First-principles data

ZnNi2S4 (space group Fd-3m) | r2SCAN | largest atomic moment 0.88 μB | magnetisation 0.20 T | size of the spin polarisation at Fermi level 100 % | lead of parallel spins over the best other order 37 meV per magnetic atom
Zn35FeO36 (space group P3m1) | r2SCAN | largest atomic moment 3.52 μB | magnetisation 0.06 T | size of the spin polarisation at Fermi level 82 % | lead of parallel spins over the best other order 6 meV per magnetic atom
Fe4Ti2O9 (space group C2/c, monoclinic) | r2SCAN+U | largest atomic moment 3.81 μB | magnetisation 0.00 T | lead of parallel spins over the best other order -131 meV per magnetic atom
CaMnTeO6 (space group P312) | HSE06 | largest atomic moment 2.60 μB | magnetisation 0.00 T | lead of parallel spins over the best other order -2 meV per magnetic atom
Ag16Cu8PtO4(PO4)7 (space group P1, triclinic) | r2SCAN (remark: the magnetic order is undecided) | largest atomic moment 0.42 μB | magnetisation 0.01 T | lead of parallel spins over the best other order 0.0 meV per magnetic atom
orthorhombic MnNiSi | r2SCAN | largest atomic moment 3.15 μB | magnetisation 0.99 T | size of the spin polarisation at Fermi level 10 % | lead of parallel spins over the best other order 55 meV per magnetic atom; vs lab value: net moment 0.873 μB/atom
BaMn3O6 (space group C2/m, monoclinic) | r2SCAN (remark: the magnetic order is undecided) | largest atomic moment 3.17 μB | magnetisation 0.39 T | size of the spin polarisation at Fermi level 34 % | lead of parallel spins over the best other order -21 meV per magnetic atom
MnCr2Se4 (space group C2/m) | r2SCAN+rVV10 | largest atomic moment 4.27 μB | magnetisation 0.00 T | lead of parallel spins over the best other order -17 meV per magnetic atom